Calculated properties

formula & space group & case & method & result & measured \\
\hline
Li-Ag-Sn compound LiAgSn$_2$ & P-3m1 & - & PBE & average volume per atom 23.4 A^3/atom & - \\
β-Zr & - & - & PBE & mass density 6.621 g/cc; average distance from each atom to its closest neighbor 3.098 Å; a-axis length 3.577 Å; shortest interatomic distance involving Zr 3.098 Å & density 6.44 g/cm³ (β, bcc, high-temperature phase), a = 3.61 Å (β, bcc, above 840 C) \\
hafnium tin sulfide (HfSnS$_4$) & - & 2D sheet & r2SCAN & ionization potential (IP) 6.94 eV & - \\
hexagonal CdTe & - & - & r2SCAN & K$_0$ 41 GPa & CdTe (phase not stated): bulk modulus 42.4 GPa (298 K, adiabatic, from measured elastic constants) \\
ordered Cd$_{0.2}$Hg$_{0.8}$S & I-4m2 & - & MACE-MPA-0 (machine-learned potential) & lowest ω$_{opt}$(Γ) (< 0 if imaginary) 23.27 cm^-1 & - \\
copper manganese vanadium sulfide (CuMnV$_2$S$_7$) & C2 & - & PBE & magnetic moment 0.37 Bohr magnetons per atom & - \\
Ba3NiRuO6 & C2/c & - & PBE+U & calculated band gap on the k-point mesh, which may exceed the true gap (0 if below 0.1 eV) 0.12 eV & - \\
Si$_6$C$_5$Ge & Pmm2 & - & SCAN & density of states N(E) averaged over approximately E$_F$ ± 0.4 eV 0.072 states/eV per atom & - \\
Fe-Co compound Fe$_3$Co$_2$ & Fmmm & +2.25% biaxial strain in the (001) plane & PBEsol & a-axis length 2.846 Å; b-axis lattice constant 4.034 Å; unit cell dimension c 19.44 Å; mass density 8.492 g/cc; average distance from each atom to its closest neighbor 2.401 Å; shortest center-to-vertex distance in the Co coordination polyhedron 2.395 Å & - \\
Au$_3$Sb$_2$Sn & Cmmm & - & PET-OMat-S (machine-learned potential) & formation energy per atom -0.02 eV/atom & - \\
europium cobalt oxide (Eu$_3$CoO$_4$) & Pm-3m & - & HSE06 & maximum local spin moment 6.527 μB & - \\
Sr5Al9 & R-3m & -2% biaxial strain in the (0001) plane & PET-OMAD-S (machine-learned potential) & average volume per atom 23.8 A^3/atom & unstrained Sr5Al9 (R-3m): volume 25.47 Å³/atom (diffraction) \\